Calculated properties

[r2SCANh] monoclinic lithium praseodymium molybdenum oxide LiPrMo2O8 [P2/c, #13] (remark: 4f moments left out): total magnetic moment per atom = 0.00 Bohr magnetons per atom
[HSE06 hybrid DFT] orthorhombic chromium tungsten molybdenum oxide Cr2WMo2O12 [Pbcn, #60]: computed VBM–CBM gap = 4.30 eV
[HSE06 hybrid DFT] Sr4SiTeSe [Pnma]: computed minimum vertical gap between the valence and conduction bands = 0.90 eV
[r2SCAN meta-GGA] trigonal BeSrSbH [P3m1, #156], elements: metals (remark: another defect is cheaper): E_form of the lowest-energy stoichiometric antisite pair = 4.49 eV
[r2SCAN meta-GGA] tetragonal cobalt nickel boride CoNiB [P4/mbm, #127], (112) slab: specific surface energy = 2.64 J m-2
[r2SCAN meta-GGA] tetragonal intermetallic TiNi5Pb2 [I4/mmm, #139]: ρ = 9.50 g/cc, decomposition energy (negative if stable) = 101 meV/atom, cohesive energy = 4.33 eV atom⁻¹, density of states at the Fermi energy = 0.66 per eV per atom
[r2SCAN meta-GGA] hexagonal aluminum zirconium nitride Al4Zr12N9 [P-62m, #189]: formation energy per atom = -1.42 eV atom⁻¹
[the study of a defect (r2SCAN+rVV10, against HSE06's band edges)] trigonal MgBi2YNaI12 [P312, #149], Pb-on-Bi substitution: defect formation energy E_f (E_F at midgap, most favorable chemical potentials) = 0.37 eV
[r2SCAN meta-GGA] trigonal Ta2CS [P3m1, #156]: volume = 15.3 Å3/atom
[r2SCAN+rVV10] orthorhombic barium hafnium telluride BaHfTe3 [Pnma, #62]: ρ = 6.96 g/cc, decomposition energy (negative if stable) = -1 meV/atom, cohesive energy = 4.71 eV atom⁻¹
[HSE06 hybrid DFT] tetragonal strontium magnesium carbide SrMgC4 [P4_2/nnm, #134]: computed minimum vertical gap between the valence and conduction bands = 4.55 eV
[r2SCAN+rVV10] cubic PtSbTe [P2_13, #198]: total magnetic moment per atom = 0.00 Bohr magnetons per atom
[HSE06 hybrid DFT] antipolar orthorhombic ZrO2: computed minimum vertical gap between the valence and conduction bands = 5.17 eV; vs measured: ZrO2 (monoclinic, P21/c): smallest direct gap = 5.3 eV (electron energy loss spectroscopy)
[r2SCAN meta-GGA] monoclinic La23RuO48 [Pm, #6]: formation energy per atom = -3.02 eV atom⁻¹
[PBE0] triclinic barium strontium copper oxide Ba23Sr6CuO30 [P1, #1]: ρ = 5.78 g/cc
[r2SCAN+rVV10] tetragonal bismuth magnesium oxide Bi2MgO6 [P4_2/mnm, #136], (110) slab (remark: about 1.5 eV less on a face of like energy; a learned potential puts a cut that couldn't be used 0.08 J/m² lower): semilocal ionisation potential IP = E_vac − E_V = 7.93 eV, semilocal electron affinity χ = E_vac − E_C = 7.79 eV